We ran r2SCAN+D3(BJ)-ATM on orthorhombic AlZrZnSn [Pmmm, no. 47] and found that its atomic volume is 18 Å³/atom.
When orthorhombic Ga3AlAsSb3 [Pmm2, no. 25] (+2.4% (100) biaxial strain) is calculated with PBEsol, the atomic volume is 28 Å³/atom.
We ran LAK on hexagonal ScIr2Al3 [P6/mmm, no. 191] and found that its atomic volume is 16 Å³/atom.
We ran r2SCAN on orthorhombic ScTiFe2Re2 [Imm2, no. 44] (remark: doubtful) and found that its atomic volume is 15 Å³/atom.
We ran SevenNet-l3i5+D3(BJ) (machine-learned potential) on cubic RbGaH4 [F-43m, no. 216] (+0.5% (111) biaxial strain) and found that its atomic volume is 17 Å³/atom.
We ran HSE06 on orthorhombic Ba2Rh4Ge2AsP [Amm2, no. 38] and found that its atomic volume is 21 Å³/atom.
We ran optB88-vdW on tetragonal Ga2PN [P4/mmm, no. 123] and found that its atomic volume is 14 Å³/atom.
We ran LAK on PdAgO2 [Pmmm] (-1% biaxial strain in the (001) plane) and found that its atomic volume is 14 Å³/atom.
Experimentally, unstrained In2Te5 (C2/c) has a volume of 35.19 Å³/atom (diffraction). When tetragonal diindium pentatelluride [I4/m, no. 87] (-1.5% (001) biaxial strain) is calculated with HSE12s, the atomic volume is 35 Å³/atom.
We ran HISS on orthorhombic CuPSe [Pmn21, no. 31] and found that its atomic volume is 18 Å³/atom.
We ran GAM on tetragonal Hf3TiO8 [I-42m, no. 121] and found that its atomic volume is 11 Å³/atom.
In the lab, unstrained ZrO2 (P42/nmc) shows a volume of 11.16 Å³/atom (diffraction). When tetragonal zirconium oxide [P42/nmc, no. 137] (+1% strain applied along the [001] axis) is calculated with rigid-ion Morse (force field) (remark: doubtful), the atomic volume is 11 Å³/atom.
When monoclinic Mg2BrI3 [Pm, no. 6] (-1.5% strain applied along the [010] axis) is calculated with r2SCAN+rVV10, the atomic volume is 32 Å³/atom.
When trigonal Ba3FeBi2O9 [P-3m1, no. 164] (under 3 GPa) is calculated with r2SCAN, the atomic volume is 15 Å³/atom.
When monoclinic In3GaAlP5 [Cm, no. 8] (under 6 GPa) is calculated with PBEsol, the atomic volume is 22 Å³/atom.
When NbMo4 [R-3m] is calculated with HSE06, the atomic volume is 16 Å³/atom.